Simulation summary

According to DFT-PBEsol, NaPtSr (No. 62) has a calculated bandgap energy of 0.00 eV. At the r²SCAN+rVV10 level, Mg2AsI (P3m1) shows an orientation-averaged dn/dp of 0.24 10⁻³ per GPa, a maximum stress-optic constant C of 17.98 per TPa and a maximum M2 (longitudinal acoustic mode) of 3.40 10⁻¹⁵ s³/kg. According to DFT-r2SCAN, AlBe3LiS5 (No. 33) has an electronic part of the relative permittivity (εel) of 4.63, a min. optical phonon freq. (Γ point) of 75 1/cm, a highest Γ-point phonon frequency including LO–TO splitting of 640 1/cm and an average frequency of the IR-active modes of 454 1/cm. According to r²SCAN+D3, from the optical spectrum, BaN2 (No. 62) has a plasma frequency of the Drude term of 3.92 eV. According to DFT-r2SCAN, Li4Sb2Sr (No. 166) has a ΔEf of -0.92 eV per atom. According to DFT-HSE06, Cs2I6Si (No. 225) has a calculated bandgap energy of 0.81 eV. At the PBEsol, Reuss's bound at 300 K level, MoZn9 (No. 166) shows a PBEsol Reuss bulk modulus KR at room temperature of 104.7 GPa. According to a learned potential, at 300 K with vibrations, on a structure that the potential relaxed and DFT didn't, OsSbTa (No. 216) has a volume at room temperature from a machine-learned potential including vibrational effects of 19.67 A^3/atom. According to DFT-HSE06, Lu2O2S (No. 164) has a calculated smallest direct gap of 4.26 eV. In the lab, it shows a band gap of 4.48 eV (powder, diffuse reflectance). According to DFT-r2SCAN, B6Be2CoLu2 (No. 65) has a spectral width of the hyperbolic region of 0.00 eV, a C* of 4, a CIELAB L* of 75, a CIELAB red–green component of 3, a b* component in CIE L*a*b* color space of 3 and a smallest principal plasma frequency ħω_p of 4.29 eV. At the DFT-r2SCAN level, LiO3Sc2 (No. 71) shows a crystal density of 3.91 g/cc, a cohesive energy per atom of 6.23 eV per atom and a N(EF) of 0.255 per eV per atom. At the r²SCAN+rVV10 level, Cl4InTl3 (No. 166) shows a magnetic moment per atom of 0.00 Bohr magnetons per atom. At the DFT-PBE level, YRhBi (F-43m) shows a crystal density of 8.96 g/cc, a formation energy with respect to competing phases of -48 meV per atom, a cohesive energy per atom of 4.90 eV per atom and a N(EF) of 1.03 per eV per atom. At the DFT-r2SCAN level, NaAlSeS (C2/c) shows a ΔEf of -1.32 eV per atom. At the DFT-r2SCAN level, Ga2Li (No. 216) shows a volume of 17.8 A^3/atom. At the DFT-r2SCAN level, TcTi (No. 221) shows a magnetic moment per atom of 0.00 Bohr magnetons per atom. At the DFT-HSE06 level, Cs2F6Si (No. 225) shows a ΔEf of -3.31 eV per atom. Measurements on Cs2F6Si (Fm-3m) find a formation enthalpy of -2801 kJ/mol, or -3.226 eV/atom (298 K). According to DFT (LDA), LaBeGa (P-6m2) has a calculated bandgap energy of 0.00 eV. According to r²SCAN, of the electrons alone, at long wavelengths, K2NbSbO6 (R-3m) has a refractive index n of 2.164 and an optical birefringence of 0.030. According to r²SCAN with spin-orbit coupling, ThCuPO (P4/nmm) has a signed inversion gap at the r2SCAN level (positive if normal, negative if inverted) of -0.25 eV. According to the Bethe-Salpeter equation (on r²SCAN's bands), Cl2GeMg2S2 (No. 11) (gap: G0W0) has a Bethe-Salpeter binding energy Eb of the first singlet exciton of 0.349 eV, a splitting between the lowest singlet exciton and the first bright exciton of 0.000 meV, an E(first non-dark singlet) − E(S1) of 0.000 meV, a total oscillator strength per unit volume of the lowest-energy bright exciton of 0.23 per nm³, an oscillator strength f of the lowest-energy bright exciton, maximized over light polarization of 0.7 per nm³ and a singlet–triplet energy gap ΔEST of 94.9 meV. At the DFT-r2SCAN level, Ba2SnTl3 (No. 156) shows a volume of 36.3 A^3/atom. According to DFT-r2SCAN, InNZr2 MAX phase has a crystal density of 7.40 g/cc, a formation energy with respect to competing phases of -18 meV per atom, a cohesive energy per atom of 5.87 eV per atom and a N(EF) of 0.40 per eV per atom. In experiments on it, the density is 7.53 g/cm³ (hexagonal, X-ray density). At the DFT-HSE06 level, AlO4W (No. 12) shows a calculated smallest direct gap of 2.39 eV. At the r²SCAN+rVV10 level, ordered Mg0.5Zn0.5O2H2 (No. 10) shows a magnetic moment per atom of 0.00 Bohr magnetons per atom. According to DFT-r2SCAN, FeSbSe (P21/c) has an εs of 35.0. At the the Bethe-Salpeter equation (on r²SCAN's bands) level, BaH4Pt (No. 14) shows a Bethe-Salpeter binding energy Eb of the first singlet exciton of 0.522 eV, a splitting between the lowest singlet and the lowest bright exciton of 0.000 meV, a total oscillator strength per unit volume of the lowest-energy bright exciton of 2.60 per nm³, an oscillator strength f of the lowest-energy bright exciton, maximized over light polarization of 7.8 per nm³ and a singlet–triplet energy gap ΔEST of 519.8 meV. According to r²SCAN+rVV10, ordered MnSe0.75S0.25 (No. 25) has a maximum eigenvalue of the hole effective-mass tensor of 0.64 m_0, a separation ΔE between the top valence band and the next lower band at the hole band edge of 0.02 eV, a minimum energy separation to the next conduction band for states near the CBM of 0.00 eV and a minimum energy spacing between the highest and second-highest valence bands near the band edge of 0.02 eV. At the linear response in PBEsol level, Cu3TiSe4 (P-43m) shows a λe-ph of 0.50. According to DFT-HSE06, GeH2 (No. 62) has a calculated smallest direct gap of 3.36 eV. According to DFT-HSE06, Hg2WTe2O8 (P-1) has a calculated smallest direct gap of 3.98 eV and a crystal density of 6.04 g/cc. According to r²SCAN+rVV10, ordered Na2TiSe1.5S1.5 (No. 1) has a magnetic moment per atom of 0.00 Bohr magnetons per atom.